Simulation summary

In the lab, InNi3 (P63/mmc) shows a band gap of 0 eV (a metal, no gap). HSE06 gives L12 InNi3 a calculated energy band gap of 0.00 eV. AM05 predicts that the (11-20) surface plane of GaCuMn [P-6m2, No. 187] (10.2 Å thin film) has a calculated energy band gap of 0.00 eV. HSE06 gives the (101) surface plane of GaZr4Si [P4/mcc, No. 124] (4.1 Å thin film) a calculated energy band gap of 0.00 eV. HSE06 gives Al3Cu3Ni [R3m, No. 160] a calculated energy band gap of 0.00 eV. HSE12s predicts that InGaTe3 [Cc] has a calculated energy band gap of 1.40 eV. HSE06@PBE predicts that a nanosheet of ordered In0.5Ga0.5S0.75Se0.25 [Cm, No. 8] (2 layers thick) has a calculated energy band gap of 2.30 eV. HSE06 gives the (110) surface of MoGaO4 [I41md] (9.2 Å film) (remark: doubtful) a calculated energy band gap of 0.26 eV. r²SCAN gives the (100) surface plane of CuBaAs [I4_1md, No. 109] (11.0 Å thin film) a calculated energy band gap of 0.00 eV.